DFT results

## PtCu5 in C2/m
PBEsol results
enthalpy of formation: -0.07 eV atom⁻¹

## TiIn in P-6m2
PET-OMat-S (machine-learned potential) results
enthalpy of formation: -0.03 eV atom⁻¹

## (112̄0) Ge1 Sn1 surface in R3̄m, hydrogen-terminated film, 4.4 Å thick
PBEsol results
ionisation energy: 4.87 eV

## (100) layered perovskite KLaTiO₄ surface, 5.7 Å thick layer
PBEsol results
calculated E_g^dir: 2.594 eV
lab value: bulk KLaTiO4 (P4/nmm): band gap 4.09 eV (powder)

## molybdenum monophosphide in P6₃/mmc
SCAN results
electronic DOS in a window of about ±0.4 eV centered on the Fermi energy: 0.396 states/eV per atom

## α-diplatinum silicide
PBEsol results
a-axis lattice constant: 3.930 angstrom
c-axis lattice parameter: 5.941 angstrom
lab value: a = 3.933, c = 5.91 Å

## Al1 As3 Ga5 N1 P2 in Pm
PET-MAD-S 1.6 (machine-learned potential) results
arithmetic mean of the Voigt and Reuss shear moduli: 46.07 GPa
isotropic Young's modulus in the Voigt–Reuss–Hill (VRH) scheme: 115.7 GPa
maximum zone-centre vibrational frequency of the computational cell: 527.7 cm⁻¹
Ga₅AlP₃As₃–Ga₅AlN₃As₃ mixing energy (Pm endmembers as reference): 48.45 meV per atom
polycrystalline Poisson's ratio ν (Hill average): 0.255
empirically estimated Vickers hardness: 6.957 GPa

## TaNb5N6 in P-62m
PET-OMAD-S (machine-learned potential) results
enthalpy of formation: -1.33 eV atom⁻¹

## Al2 Ge1 O6 Sn1 in R3
LAK results
conduction-band effective mass: 0.75 m_e

## Cd1 Mg1 Te2 in I4̄2d
HSE06 results
calculated energy band gap: 2.39 eV

## Be3 Cd2 S4 Te1 in Cm
PBE results
a-axis lattice constant: 6.548 angstrom
b-axis length: 3.781 angstrom
c-axis lattice parameter: 16.52 angstrom

## Zr2CN in R-3m
rVV10 results
electronic DOS in a window of about ±0.2 eV centered on the Fermi energy: 0.255 states/eV per atom
average Fermi velocity: 8.049 10⁵ m/s

## Nb1 Se1 Te1 in P6̄m2, neutral niobium vacancy (next to 6 Te), periodic cell with 24 atoms
PBE+D3(BJ) results
average outward breathing displacement of the defect's nearest neighbours: -0.014 angstrom
maximum host-atom displacement Δr_max: 0.077 angstrom

## tin(II) oxide, arsenic atom occupying an oxygen lattice site in a sheet, 12.5% As substitution
PBE results
calculated max. energy gap near E_F: 1.332 eV
calculated E_LUMO − E_HOMO: 0.000 eV

## rhombohedral Bi2Se3 in R-3m, sheet, 1 layer
HSE06@PBE results
electron affinity (EA): 4.84 eV

## Heusler Ni₂MnSn in Fm3̄m, magnesium atom occupying a manganese lattice site, 12.5% Mg substitution
optB88-vdW results
electronic DOS in a window of about ±0.4 eV centered on the Fermi energy: 0.625 states/eV per atom
spin polarisation near the Fermi level: -22.27 %
net μ_spin per cell: 26.71 μB
max. atomic spin moment m_s: 3.438 μB

## (100) Al1 In1 P2 surface in Pmn2₁, 4.0 Å thick layer
PBE results
ionisation energy: 5.64 eV

## Cd2 Mg1 Te4 Zn1 in P4̄2m
HSE06 results
calculated energy band gap: 2.08 eV

## La2C2IBr, neutral La vacancy (5-fold site) in a sheet, 24-atom cell
LDA results
remark: doubtful
workfunction: 4.95 eV

## Ir1 Ru1 in R3̄m
PBEsol results
electronic DOS in a window of about ±0.4 eV centered on the Fermi energy: 0.915 states/eV per atom

## As1 Br1 Na4 in I4/mmm, tellurium atom occupying a bromine lattice site, 1 of 4 replaced
LDA results
remark: doubtful
net μ_spin per cell: 0.406 μB
max. atomic spin moment m_s: 0.141 μB

## (100) C1 Si5 surface in I4̄m2, hydrogen-terminated film, 7.1 Å thick
PBEsol results
nucleus-to-nucleus film thickness excluding hydrogen atoms: 5.609 angstrom
minimum interatomic distance excluding H atoms: 1.900 angstrom

## Nb1 Ta3 W4 in Pmmm
LDA results
electronic DOS in a window of about ±0.4 eV centered on the Fermi energy: 0.670 states/eV per atom
Ta₃W₅–Ta₃Nb₅ mixing energy (Pmmm endmembers as reference): -13.15 meV per atom

## lithium selenate in Cmcm
HSE06@PBE results
calculated energy band gap: 5.56 eV